compound, symmetry, system, theory, result, experimental value
In5Ti2, P4/mbm, "Ru substitutional on In (Ru_In) (site 2 of 2), 1 in 20", DFT-PBEsol, a 9.878 angstrom; unit-cell parameter c 2.958 angstrom; ⟨d⟩ from the doped site to its 10 NNs 2.891 angstrom; atomic volume change ΔΩ/Ω_0 -1.421 %, -
CaAu2AgZn2, P-3m1, -, DFT (r2SCAN), a 4.468 angstrom; unit-cell parameter c 6.638 angstrom, -
MgNbZn2, P4/mmm, -, DFT (r2SCAN), a 2.947 angstrom; unit-cell parameter c 7.447 angstrom, -
α-C3Mg2, -, "Zn substitutional on C (Zn_C) (2-fold site), 1 in 24", DFT (r2SCAN), a 5.284 angstrom; b 6.693 angstrom; unit-cell parameter c 3.659 angstrom; ⟨d⟩ from the doped site to its 2 NNs 1.820 angstrom; atomic volume change ΔΩ/Ω_0 3.302 %, -
GeO2, Pna2_1, -, DFT (r2SCAN), a 5.147 angstrom; b 7.118 angstrom; unit-cell parameter c 5.052 angstrom, -
Ca2Li4MgN6Si2, C2/m, "As substitutional on N (As_N) (7-fold site), 5.56% As", hybrid DFT (HSE06), a 5.968 angstrom; b 9.998 angstrom; unit-cell parameter c 5.680 angstrom; average distance from the impurity site to its closest neighbour 2.258 angstrom; atomic volume change ΔΩ/Ω_0 5.845 %, -
Ga2In5P7, P1, "Sn substitutional on In (Sn_In) (site 3 of 5), 1 in 10", DFT (r2SCAN), a 4.095 angstrom; b 7.075 angstrom; unit-cell parameter c 12.34 angstrom; ⟨d⟩ from the doped site to its 4 NNs 2.575 angstrom; atomic volume change ΔΩ/Ω_0 1.128 %, -
pinchite (Cl2Hg5O4), -, -, DFT (r2SCAN), a 6.153 angstrom; b 11.78 angstrom; unit-cell parameter c 11.67 angstrom, "a = 6.105, b = 11.619, c = 11.71 Å (diffraction, on the paper's own axes)"
HgS4Se2Zn5, P3m1, "As substitutional on S (As_S) (site 1 of 4), 1 in 16", DFT (r2SCAN), a 3.925 angstrom; unit-cell parameter c 19.52 angstrom; ⟨d⟩ from the doped site to its 4 NNs 2.396 angstrom; atomic volume change ΔΩ/Ω_0 0.418 %, -
S4V3, P6_3/m, "Cl substitutional on S (Cl_S) (4-fold site), 12.5% Cl", DFT (r2SCAN), a 9.221 angstrom; unit-cell parameter c 3.204 angstrom; ⟨d⟩ from the doped site to its 4 NNs 2.490 angstrom; atomic volume change ΔΩ/Ω_0 1.095 %, -
GeO5Sr3, P-43m, "Bi substitutional on Ge (Bi_Ge), 1 in 4", DFT (r2SCAN), a 5.371 angstrom; ⟨d⟩ from the doped site to its 4 NNs 2.084 angstrom; atomic volume change ΔΩ/Ω_0 3.888 %, -
Ir7La3Pd2, C2/m, "Ag substitutional on Ir (Ag_Ir) (6-fold site), 1 in 21", DFT (r2SCAN), a 9.304 angstrom; b 5.373 angstrom; unit-cell parameter c 9.460 angstrom; ⟨d⟩ from the doped site to its 6 NNs 2.784 angstrom; atomic volume change ΔΩ/Ω_0 0.535 %, -